Simulation summary

Formula & Space group & System & measured & Method & Remark & Result \\
\hline
hafnium chromium molybdenum nitride Hf2CrMoN4 & P4mm, no. 99 & - & - & DFT (PBE) & not the ground state & density of states within about 0.2 eV of the Fermi level 0.469 states/eV per atom; spin polarisation near the Fermi level 4.99 %; largest spin moment on one atom 2.710 μB \\
scandium gold germanide ScAuGe & F-43m, no. 216 & - & - & DFT (PBE) & - & theoretical smallest direct gap 0.555 eV \\
orthorhombic magnesium silicon nitride & Pna2_1, no. 33 & (010)-plane biaxial strain: +2.4%, cell clamped out of plane & unstrained MgSiN2 (Pna21): static permittivity 9.5 (powder) & DFT (PBEsol) & - & static permittivity 9.4 \\
WVS2Se2 & P-6m2, no. 187 & +2% strain applied along the [1-100] axis & - & PBE+D3(BJ) & - & mean transverse strain -0.379 % \\
niobium molybdenum nitride NbMo3N4 & C2/m, no. 12 & - & - & PET-MAD-S 1.6 (machine-learned potential) & - & energy of formation -0.68 eV/atom \\
ordered NbW0.5Mo1.5 & Cmm2, no. 35 & biaxial ε_∥ = -2%, (001) plane & - & DFT (PBE) & - & lattice constant a 3.141 Å; lattice constant b 4.455 Å; lattice constant c 13.88 Å; density 11.24 g/cm³; mean distance to the nearest neighbour 2.725 Å; shortest distance from W to its first shell of neighbours 2.725 Å \\
Ge2Ga2Se5 & P-3m1, no. 164 & - & - & rev-vdW-DF2 & - & lattice constant a 3.834 Å; lattice constant c 15.70 Å; density 5.644 g/cm³; mean distance to the nearest neighbour 2.654 Å \\
delafossite AgInO2 & R-3m & - & - & DFT (PBEsol) & - & elastic constant C33 317.0 GPa; elastic constant C44 11.53 GPa; Poisson's ratio (Hill average) 0.382 \\
antimony trisulfide & R-3m, no. 166 & - & Sb2S3 (Pnma): smallest direct gap 1.72 eV (single crystal, optical absorption) & DFT (r2SCAN) & - & theoretical smallest direct gap 0.355 eV \\
intermetallic W7Re & P-4m2, no. 115 & - & - & r²SCAN+SOC & doubtful & density of states within about 0.2 eV of the Fermi level 0.487 states/eV per atom \\
lead tin telluride Pb3SnTe4 & P4/mmm, no. 123 & - & - & DFT (PBE) & - & shear modulus (Hill average) 24.72 GPa; Young's modulus (Hill average) 61.23 GPa; elastic constant C11 71.26 GPa; elastic constant C12 41.89 GPa; elastic constant C13 5.17 GPa \\
intermetallic Fe2Co3Pt3 & P4mm, no. 99 & +0.5% strain applied along the [100] axis & - & DFT (PBEsol) & - & net moment 1.45 μB/atom \\
LaSi2NbO8 & I-4m2, no. 119 & constrained to the YSi2NbO8 lattice & - & HSEsol & - & theoretical smallest direct gap 3.977 eV \\
intermetallic Mn2FeNi & P2/m, no. 10 & biaxial ε_∥ = -0.8%, (001) plane & - & CHGNet 0.3.0 (machine-learned potential) & - & volume 10.6 Å³/atom \\
ordered Ga0.5Al0.5N & R-3m, no. 166 & P = 3 GPa & - & DFT (PBEsol) & - & lattice constant a 2.914 Å; lattice constant c 14.28 Å; density 5.919 g/cm³; mean distance to the nearest neighbour 2.047 Å; shortest distance from Ga to its first shell of neighbours 2.090 Å; longest distance from Ga to its first shell of neighbours 2.090 Å \\
B2NP & R3m, no. 160 & - & - & SevenNet-0 (machine-learned potential) & - & volume 8.7 Å³/atom \\